Computed values

We ran r2SCAN on Cr$_{2}$HgSSe$_{3}$ (space group Imm2) and found that its magnetic ordering (Curie) temperature is 182 K, its magnetic ordering temperature in the mean-field approximation is 309 K, its Curie-Weiss temperature θ$_{CW}$ is 309 K, its magnon bandwidth is 88 meV, its spin-wave stiffness constant D is 95 meV Å² and its magnetic exchange stiffness (A$_{ex}$) is 1.5 pJ/m.
We ran r2SCAN+U on K$_{2}$N$_{6}$NiO$_{12}$Pb (space group Fm-3) and found that its magnitude of m$_{s}$(Ni) with SOC is 1.58 Bohr magnetons and its total spin magnetization with SOC is 2.00 μB per formula unit.
When BaCa$_{3}$Pt (space group P-1) is calculated with r2SCAN+rVV10, the N(E$_{F}$) is 0.69 per eV per atom.
We ran r2SCAN on Ga$_{2}$Pt$_{9}$Ta (space group P4/mmm) (remark: metallic, and in good metals electrons carry most of the heat) and found that its K/μ is 2.83, its longitudinal sound velocity is 4.36 km/s, its shear wave velocity is 2.14 km/s, its average sound velocity is 2.40 km/s, its Θ$_{D}$ is 289 K and its amorphous limit of the lattice thermal conductivity is 0.78 W m⁻¹ K⁻¹.
When AgIn$_{8}$Y$_{2}$ (space group P4/mmm) is calculated with r2SCAN, the Y 4d partial density of states at the Fermi level per eV per Y atom is 0.50, the Ag 4d partial density of states at the Fermi level per eV per Ag atom is 0.067, the In 5s partial density of states at the Fermi level per eV per In atom is 0.097 and the In 5p partial density of states at the Fermi level per eV per In atom is 0.25.
When As$_{4}$BeCdSi$_{2}$ (space group I-4) is calculated with r2SCAN, the K/μ is 1.63, the longitudinal sound velocity is 5.42 km/s, the shear wave velocity is 3.15 km/s, the average sound velocity is 3.50 km/s, the Θ$_{D}$ is 375 K and the amorphous limit of the lattice thermal conductivity is 0.85 W m⁻¹ K⁻¹.
When P$_{2}$PtSr$_{8}$ (space group C2/m) is calculated with r2SCAN, the modulus of elasticity in shear is 13.5 GPa, the elastic modulus (E) is 34.2 GPa, the Poisson's coefficient ν is 0.27, the density ρ is 3.61 g/cm3, the inverse volume compressibility is 24.3 GPa and the universal elastic anisotropy index is 0.71.
When RbSSeU (space group R3m) is calculated with r2SCAN+rVV10, the ε′(633 nm) is 3.3 and the imaginary relative permittivity (2nk) at 633 nm is 1.2.
We ran r2SCAN on FeNi2 (space group C2/m) and found that its per-atom electron population of the occupied Fe(3d) states is 6.7, its Fe 3d-band center vs. E$_{F}$ (occupied states) is -3.28 eV, its per-atom electron population of the occupied Ni(3d) states is 8.8 and its Ni 3d-band center vs. E$_{F}$ (occupied states) is -2.37 eV.
We ran r2SCAN+rVV10 on Bi$_{5}$CuS$_{8}$ (space group F-43m) and found that its density of states effective mass for electrons is 0.85 m₀, its 300 K effective density of conduction-band states N$_{C}$ is 2e+19 per cm³, its energy distance from the lowest conduction band to the next is 0.41 eV, its m$_{h}$* is 1.8 m₀, its hole density-of-states effective mass is 10 m₀ and its effective density of states at the valence band edge at room temperature is 8.3e+20 per cm³.
When cubic AlKO$_{2}$ is calculated with r2SCAN, the K/μ is 2.43, the longitudinal sound velocity is 7.76 km/s, the shear wave velocity is 4.00 km/s, the average sound velocity is 4.48 km/s, the Θ$_{D}$ is 531 K and the amorphous limit of the lattice thermal conductivity is 1.4 W m⁻¹ K⁻¹.
When VNi6Si (space group P4/mmm) is calculated with r2SCAN, the incompressibility is 238 GPa.
When Co$_{3}$PtZr$_{2}$ (space group R-3m) is calculated with r2SCAN, the modulus of elasticity in shear is 77.5 GPa, the elastic modulus (E) is 202 GPa, the Poisson's coefficient ν is 0.30, the density ρ is 10.2 g/cm3, the inverse volume compressibility is 166 GPa and the universal elastic anisotropy index is 0.30.
As measured, O3SnTi (R-3) has a band gap of 1.82 eV (powder, diffuse reflectance). When tetragonal perovskite O$_{3}$SnTi (space group P4mm) is calculated with HSE06, the calculated minimum direct band gap is 3.33 eV, the calculated SOC-corrected band gap is 2.13 eV and the calculated minimum direct band gap with spin-orbit coupling is 3.29 eV.
When F$_{7}$HIRb (space group P-1) is calculated with r2SCAN, the calculated minimum direct band gap is 5.45 eV and the calculated SOC-corrected band gap is 5.06 eV.
We ran r2SCAN on CaSrZn$_{3}$ (space group Cmcm) and found that its ε′(633 nm) is -12 and its imaginary relative permittivity (2nk) at 633 nm is 8.6.